Computed values

| Compound | Symmetry | System | Theory | Remark | Result | measured |
|---|---|---|---|---|---|---|
| Al2AsGaP2 | P3m1 | (11-20) surface, 5.9 Å slab | PBE+D3(BJ) | - | electron affinity 5.13 eV | - |
| HfSi2Zr | Pmc21 | (010) surface, 5.2 Å slab | LDA | - | work function 4.19 eV | - |
| Mo3Te3Tl | P63/m | (0001) surface, 9.2 Å slab | PBE | - | nearest-neighbor distance averaged over all atoms 2.789 Å; height difference between the highest and lowest nuclei in the film 7.130 Å; minimum distance between any two atoms 2.437 Å | - |
| sodium ferrite | R-3m | (11-20) surface, 8.6 Å slab | LDA | doubtful | spin polarization near the Fermi level -70.07 % | - |
| γ-lithium aluminate | - | (001) surface, 4.7 Å slab | PET-MAD-S 1.6 (machine-learned potential) | - | surface energy per unit area 1.82 J m-2 | - |
| CdO2Zn | P3m1 | Cu substituting for Zn (CuZn), (0001) biaxial strain ε∥ = -2.4% (ordered-cell indexing), 1 of 9 sublattice sites | PBEsol+U | - | calculated HOMO-LUMO gap 0.000 eV | - |
| Mg2N4SiSn | I-4 | - | PBE+D3 | - | calculated widest band gap in the vicinity of the Fermi level 2.346 eV; calculated HOMO-LUMO gap 2.346 eV | - |
| BiNbTe4 | Imma | (110) surface, 5.7 Å film | AM05 | doubtful: it includes the strain energy of another functional's geometry | surface energy per unit area 0.19 J m-2 | - |
| Al7As4Sb3 | R3m | Te substituting for Sb (site 1 of 3), 1 in 9 | PBE | - | unit-cell parameter a 4.214 Å; c 72.02 Å; ⟨dNN⟩ (dopant site, 4-fold coordination) 2.737 Å; ΔV/V (per-atom volumes) 0.243 % | - |
| RhSn2Te6V | - | 2D sheet | PBE | - | density of states within about 0.4 eV of the Fermi energy 0.447 states/eV per atom; spin polarization near the Fermi level 61.64 %; largest local magnetic moment (spin contribution) 1.940 Bohr magnetons | - |
| AlInO3 | P63/mmc | (10-10) surface, 11.3 Å slab | PBE+D3(BJ) | doubtful: it includes the strain energy of another functional's geometry | surface energy per unit area 1.23 J m-2 | - |
| IrO2 | - | (100) film, about 11 Å thick | RPBE | - | density of states within about 0.2 eV of the Fermi energy 0.803 states/eV per atom | - |
| Sn5Ge11 | Pmm2 | Ga substituting for Sn (site 1 of 3), 1 in 10 | r2SCAN | - | unit-cell parameter a 4.184 Å; b-axis lattice constant 16.75 Å; c 5.953 Å; ⟨dNN⟩ (dopant site, 4-fold coordination) 2.480 Å; ΔV/V (per-atom volumes) -1.608 % | - |
| Cs2SnI6 | Fm-3m | (111) surface, 13.3 Å film | PBE+D3 | - | calculated energy gap 0.22 eV | - |
| CaI2 | Pnnm | (001) surface, 6.8 Å film | r2SCAN | - | surface energy per unit area 0.32 J m-2 | - |
| zinc-blende ZnSe | - | (110) surface, 6.0 Å slab | PBE | - | electron affinity 3.79 eV | electron affinity 4.12 eV ((110) face, photoemission ionisation energy minus band gap) |
| CaSr3 | Pm-3m | - | PW91 | - | V/N 47.1 Å^3/atom | - |
| rutile-type silica | - | (110) surface, 5.9 Å slab | r2SCAN | - | nearest-neighbor distance averaged over all atoms 1.694 Å; height difference between the highest and lowest nuclei in the film 5.487 Å; minimum distance between any two atoms 1.654 Å | - |
| C16 Al2Cu | - | (100) surface, 6.1 Å slab | PBEsol | doubtful: it includes the strain energy of another functional's geometry | surface energy per unit area 1.47 J m-2 | - |
| polar orthorhombic zirconia | - | (100) surface, 10.5 Å slab | SevenNet-l3i5+D3(BJ) (machine-learned potential) | doubtful: the cells may differ in a second way, such as a distortion that only some of them made, so their differences needn't come from the stated change | surface energy per unit area 1.51 J m-2 | ZrO2 (monoclinic, P21/c): mean surface energy 1.9 J/m² (surface enthalpy, derived from calorimetric data) |
| BiSbSeTe2 | Pm | - | LDA | - | calculated energy gap 0.20 eV | - |
| TeSe5 | C2 | (100) surface, 15.8 Å film | PBE0@PBE | doubtful: the step to a band edge, which was taken from another method's bands, may not hold here | ionization potential 6.13 eV | - |
| Pt2Si3 | P63/mmc | (0001) surface, 18.1 Å film | PBE | - | calculated energy gap 0.00 eV | - |
| hexagonal close-packed nickel | - | (0001) surface, 6.0 Å slab | r2SCAN | - | net spin moment 0.80 Bohr magnetons per atom | - |